Simulation summary

r²SCAN gives RbCuPu2S4 (Cmcm) a V/N of 25 Å^3/atom.
r²SCAN predicts that Ag6BiSn (Pmm2, no. 25) has a V/N of 20 Å^3/atom.
r²SCAN+rVV10 predicts that S2Zr (P63/mmc, no. 194) has a V/N of 25 Å^3/atom.
r²SCAN+U predicts that Ce2Ge3O9 (P-1, no. 2) has a V/N of 12 Å^3/atom.
r²SCAN predicts that CuNi3 (P-6m2, no. 187) has a V/N of 11 Å^3/atom.
r²SCAN+rVV10 gives K4ThSe4 (C2/m) a V/N of 36 Å^3/atom.
r²SCAN+rVV10 predicts that Tl3Ag2PaSe6 (C2/m) has a V/N of 27 Å^3/atom.
r²SCAN gives Cr12Ga2Mg3Se24 (I-4m2, no. 119) a V/N of 22 Å^3/atom.
r²SCAN gives NdO4Ta (P21/c, no. 14) a V/N of 13 Å^3/atom. When NdO4Ta (C2/c) is measured, the volume is 13.12 Å³/atom (diffraction).
r²SCAN predicts that GdINa2O6 (P21/c, no. 14) has a V/N of 13 Å^3/atom.
r²SCAN predicts that ScNi2Ga3 (P6/mmm) has a V/N of 15 Å^3/atom.
r²SCAN+rVV10 gives Sr2GeSe3 (C2/c) a V/N of 28 Å^3/atom.
r²SCAN gives Zr2TiCo3 (Imma) a V/N of 15 Å^3/atom.
r²SCAN gives Al2Ga4La3 (C2/m, no. 12) a V/N of 24 Å^3/atom.
r²SCAN+rVV10 predicts that Br4Cl2K2Tc (C2/m, no. 12) has a V/N of 29 Å^3/atom.
r²SCAN predicts that PdSbSi (P21/c, no. 14) has a V/N of 20 Å^3/atom.
r²SCAN gives Ga6IrMg2 (P-3m1, no. 164) a V/N of 17 Å^3/atom.
r²SCAN predicts that TiPd6In (P4/mmm) has a V/N of 15 Å^3/atom.
r²SCAN+rVV10 gives C15H11NO3S (P-1, no. 2) a V/N of 10 Å^3/atom.
r²SCAN+rVV10 predicts that Au2Ba5O2 (C2/m, no. 12) has a V/N of 31 Å^3/atom.
r²SCAN predicts that CoSe6Ti3 (R-3, no. 148) has a V/N of 20 Å^3/atom.
r²SCAN predicts that NNi8 (Fm-3m, no. 225) has a V/N of 10 Å^3/atom.
r²SCAN predicts that La9Mg5Ni4 (P4/mmm, no. 123) has a V/N of 28 Å^3/atom.
r²SCAN+rVV10 gives YMgInCl6 (P-31c) a V/N of 29 Å^3/atom.
r²SCAN predicts that Cs3F6La (C2/m, no. 12) has a V/N of 26 Å^3/atom.
r²SCAN predicts that LaO2SeY (P21/m, no. 11) has a V/N of 20 Å^3/atom.
r²SCAN+rVV10 gives C10H8Cl2F4Hg2O2 (P-1, no. 2) a V/N of 12 Å^3/atom.
r²SCAN predicts that Au3Mg2Zn (P4/mmm, no. 123) has a V/N of 17 Å^3/atom.
r²SCAN predicts that Cl3NNp2 (C2/m, no. 12) has a V/N of 25 Å^3/atom.
r²SCAN gives Nb2FeNi9 (P4/mmm) a V/N of 12 Å^3/atom.
r²SCAN gives CsIrOsP2 (I-4m2, no. 119) a V/N of 23 Å^3/atom.
r²SCAN gives Ca4Cu3Pt (Pmm2, no. 25) a V/N of 23 Å^3/atom.